Simulation summary

## Hf$_2$Zr$_2$Se$_5$S$_3$, 2D sheet
HSE06@PBE results
IP: 6.14 eV

## monoclinic ScInAl$_2$O$_6$ (Cm)
MACE-MPA-0+D3(BJ) (machine-learned potential) results
E$_{form}$: -2.98 eV per atom

## cubic BaSr (Pm$\bar{3}$m)
r2SCAN results
density of states N(E) averaged over approximately E$_F$ ± 0.4 eV: 1.494 states/eV per atom
shear modulus (VRH average): 5.21 GPa
Young's modulus E in the Hill approximation: 13.20 GPa
mixing energy relative to Ba and Sr in the Im$\bar{3}$m structure: 4.614 meV per atom
Hill-averaged Poisson ratio: 0.266

## orthorhombic Cd$_2$ZnS$_2$Se (Imm2)
HSE06@PBE results
theoretical band gap: 2.08 eV

## Co2GeS2Se (P21), (001) surface, 11.1 Å film
PBE results
remark: doubtful: it includes the strain energy of another functional's geometry
surface energy per unit area: 0.63 J/m²

## In2SeS (P-3m1)
PBE+D3(BJ) results
unit-cell parameter a: 3.945 Å
c-axis lattice parameter: 16.39 Å
mass density: 5.120 g cm⁻³
mean NN distance: 2.592 Å
mean layer spacing: 8.197 Å

## rhombohedral Li$_4$Au$_2$SiSn (R3m), neutral vacant Au site (11-fold site), 32-atom cell, from the pure elements
PBE results
remark: doubtful: it includes the strain energy of another functional's geometry
formation energy: 1.52 eV

## CrPI (R3m)
rev-vdW-DF2 results
atomic volume: 22.3 Å³/atom

## tetragonal SrCaZrTiO$_6$ (I$\bar{4}$)
MACE-MPA-0 (machine-learned potential) results
atomic volume: 12.9 Å³/atom

## breithauptite (NiSb), substitutional Ge on the Sb site, 1 in 16
r2SCAN results
density of states N(E) averaged over approximately E$_F$ ± 0.4 eV: 0.472 states/eV per atom

## tetragonal Ta$_2$Co(101) (I4/mcm), 9.5 Å film
PBEsol results
density of states N(E) averaged over approximately E$_F$ ± 0.2 eV: 1.046 states/eV per atom

## CuSnO$_2$, substitutional Ag on the Cu site in a sheet, 25% Ag
PBE results
remark: doubtful
density of states N(E) averaged over approximately E$_F$ ± 0.4 eV: 0.398 states/eV per atom

## NiAs-type AlAs(11$\bar{2}$0) (P6$_3$/mmc), 9.4 Å film
PBEsol results
density of states N(E) averaged over approximately E$_F$ ± 0.4 eV: 0.252 states/eV per atom

## PdAu$_3$, film with its surfaces parallel to the (111) planes, about 9 Å thick, with Fe for the outermost Au
PBEsol results
remark: doubtful
density of states N(E) averaged over approximately E$_F$ ± 0.2 eV: 0.743 states/eV per atom

## Ga2TeS (Pmn21)
PBE results
maximum zone-centre phonon frequency ω$_{max}$ of the modelled cell: 335.3 cm-1

## monoclinic In$_3$GaSe$_3$S (Cm), 2D sheet, 2 layers
rev-vdW-DF2 results
m$_e$*: 0.17 m0

## B20 CoSi (P213), (001) surface, 8.8 Å film
WC results
remark: doubtful: it includes the strain energy of another functional's geometry
surface energy per unit area: 2.37 J/m²

## trigonal MgBeO$_2$(11$\bar{2}$0) (P3m1), 10.5 Å film
PBE results
theoretical band gap: 3.46 eV

## B2 MgY (Pm-3m), (110) surface, 13.4 Å film
PBE results
work function Φ: 3.58 eV

## PtPdNi2SiGe3 (Pm)
PBEsol results
E$_{form}$: -0.48 eV per atom

## Janus SnSSe, 2D sheet, 2 layers
PBEsol results
remark: doubtful
CBM depth below vacuum: 5.60 eV

## ZrTiO4 (C2/m)
PBEsol results
E$_{form}$: -3.30 eV per atom
experiment: ZrTiO4 (orthorhombic alpha-PbO2 type, disordered, Pbcn): formation enthalpy -2015 kJ/mol (powder, 298 K, oxide-melt solution calorimetry with tabulated oxide enthalpies)

## rhombohedral GaAlO$_3$ (R3c), neutral Li at an interstitial site, 40-atom cell, from the pure elements
LDA results
remark: doubtful: it includes the strain energy of another functional's geometry
formation energy: 1.54 eV

## orthorhombic Nb$_2$CN (Imm2), substitutional S on the N site, 12.5% S
PBE results
density of states N(E) averaged over approximately E$_F$ ± 0.4 eV: 0.480 states/eV per atom